At the r²SCAN+rVV10 level, Br2Cl4KPbRbSn (No. 11) shows a ΔEf of -1.6 eV/atom. According to RPBE against the same mixture relaxed again, CaN10Nb4Ti2 (No. 8) (compare: mixture) has a ΔE_RPBE vs. competing-phase mixture of 59 meV/atom. According to r²SCAN, BaN6PaW2 (No. 123) has a ΔEf of -1.1 eV/atom. According to r²SCAN, B2MnRh (No. 38) has a calculated band gap of 0.0 eV. According to PBE0, Li2O4W-I has a cell volume per atom of 14 Å^3/atom. Measurements on it find a volume of 13.61 Å³/atom (diffraction). According to r²SCAN, Ir9Si5 (P-3m1) has a ΔEf of -0.6 eV/atom. At the r²SCAN+D4 level, SbTe3(130) surface (No. 63) (remark: perhaps lowered by a distortion) shows a surface energy of 0.1 J/m2. At the HSE level, Cs27Ga11Te10 (P3) shows a calculated band gap of 0.4 eV.